Simulation summary

r2SCAN meta-GGA gives AcPt2Al [Pnma] a volume per atom of 21.9 Å3/atom. r2SCAN meta-GGA gives Ti15In [P-6m2] (no spin) a volume per atom of 17.5 Å3/atom. HSE06+D3 predicts that CdIn2GeAs4 [I-42m] has a volume per atom of 25.8 Å3/atom. r2SCAN meta-GGA predicts that ferroelectric perovskite cadmium titanate [Pna21] has a volume per atom of 11.0 Å3/atom. In experiments on it, the volume is 11.03 Å³/atom (diffraction).